[r²SCAN+rVV10] cesium nickel bromide Cs₂NiBr₆ (space group Fm3̄m, No. 225): atomic volume = 31.8 Å^3/atom
[r²SCAN+U] scheelite-type barium molybdate(VI): atomic volume = 16.8 Å^3/atom [experiment: volume = 16.67 Å³/atom (298 K, diffraction)]
[r2SCAN meta-GGA] intermetallic ZrRhPb (space group F4̄3m, No. 216): atomic volume = 22.0 Å^3/atom
[r²SCAN+rVV10] cubic titanium disulphide: atomic volume = 19.3 Å^3/atom [experiment: TiS2 (C2/m): volume = 39.12 Å³/atom (diffraction)]
[r2SCAN meta-GGA] intermetallic WNi₆Be (space group P4/mmm, No. 123): atomic volume = 10.7 Å^3/atom
[r2SCAN meta-GGA] cerium molybdenum ruthenium boride CeMo₃Ru₃B₅ (space group P6̄, No. 174): atomic volume = 12.2 Å^3/atom
[r2SCAN meta-GGA] Li₁₀Ge₅IrO₁₈ (space group C2, No. 5): atomic volume = 9.0 Å^3/atom
[HSEsol] lithium cadmium aluminum telluride Li₂CdAl₂Te₅ (space group P1, No. 1): atomic volume = 30.1 Å^3/atom
[DFT (PBE)] sodium manganese chromium fluoride NaMnCrF₆ (space group R3, No. 146): atomic volume = 13.8 Å^3/atom [experiment: NaMnCrF6 (P321): volume = 12.98 Å³/atom (diffraction)]
[r2SCAN meta-GGA] In2S3 (space group C2/m): atomic volume = 23.9 Å^3/atom [experiment: In2S3 (R-3c): volume = 21.83 Å³/atom (diffraction)]
[r²SCAN+rVV10] SnIn₅Sb₃Te (space group P1, No. 1): atomic volume = 35.1 Å^3/atom
[r2SCAN meta-GGA] sodium hyperoxide (space group P2₁/c, No. 14): atomic volume = 13.2 Å^3/atom [experiment: NaO2 (Pnnm): volume = 13.53 Å³/atom (diffraction)]
[r2SCAN meta-GGA] potassium lithium manganese sulfide KLiMnS₂ (space group I4̄m2, No. 119): atomic volume = 21.3 Å^3/atom
[r2SCAN meta-GGA] Mn₂CaSi₂C (space group P4/mmm, No. 123): atomic volume = 14.3 Å^3/atom
[r²SCAN+U] thallium iron oxide TlFeO₂ (space group R32, No. 155): atomic volume = 16.1 Å^3/atom
[r2SCAN meta-GGA] intermetallic WOsPt (space group Pnma, No. 62): atomic volume = 14.9 Å^3/atom
[DFT (PBE)] intermetallic Ni₃Pt₅Al₈ (space group Pm3̄m, No. 221): atomic volume = 13.8 Å^3/atom
[r²SCAN+U+rVV10] lithium thallium iron chloride LiTl₂FeCl₆ (space group R3̄m, No. 166): atomic volume = 23.6 Å^3/atom
[r2SCAN meta-GGA] holmium sesquioxide (space group R3̄c, No. 167): atomic volume = 14.2 Å^3/atom [experiment: Ho2O3 (Ia-3): volume = 14.91 Å³/atom (diffraction)]
[r2SCAN meta-GGA] potassium thallium iodide KTlI₂ (space group Cmm2, No. 35): atomic volume = 52.7 Å^3/atom
[r2SCAN meta-GGA] Na₅K₂O₂I₃ (space group I4/mmm, No. 139): atomic volume = 25.4 Å^3/atom
[r²SCAN+rVV10] Sb₂SeS₂ (space group P2₁, No. 4): atomic volume = 27.4 Å^3/atom
[r²SCAN+U] manganese iron oxide Mn₅Fe₂O₈ (space group I4̄m2, No. 119): atomic volume = 13.4 Å^3/atom
[r2SCAN meta-GGA] NaPS₃ (space group Cc, No. 9): atomic volume = 24.5 Å^3/atom
[DFT (PBE)] Ba2TmBiO6 (space group R-3): atomic volume = 16.0 Å^3/atom
[r²SCAN+rVV10] potassium iron sulfide KFe₂S₃ (space group Cmcm, No. 63): atomic volume = 22.1 Å^3/atom [experiment: volume = 22.51 Å³/atom (diffraction)]
[r2SCAN meta-GGA] FeB-type YPt (space group Pnma): atomic volume = 22.1 Å^3/atom
[r2SCAN meta-GGA] strontium titanium fluoride SrTiF₄ (space group I4₁/amd, No. 141): atomic volume = 13.6 Å^3/atom
[r2SCAN meta-GGA] PGO (space group P6̄, No. 174): atomic volume = 17.1 Å^3/atom [experiment: volume = 16.79 Å³/atom (diffraction)]
[r2SCAN meta-GGA] intermetallic Mg₂Zr₆Pt (space group I4/mmm, No. 139): atomic volume = 22.1 Å^3/atom
[r²SCAN+rVV10] MnGeF₆ (space group R3̄, No. 148): atomic volume = 12.1 Å^3/atom
[r2SCAN meta-GGA] HSi2O3F (space group C2): atomic volume = 22.3 Å^3/atom